Benchmark for V4O9 (Pnma)

Density. Experiment gives 3.77 g/cm³ (orthorhombic, X-ray density). Calculations give 3.82 g/cm³ with r2SCAN+U and 3.85 g/cm³ with r2SCAN meta-GGA.

Volume. Experiment gives 11.76 Å³/atom (diffraction). Calculations give 12.3 Å³/atom with MACE-MPA-0 (machine-learned potential), 11.19 Å³/atom with GGA-PBEsol, 11.62 Å³/atom with r2SCAN+U, 11.71 Å³/atom with HISS and 11.55 Å³/atom with r2SCAN meta-GGA.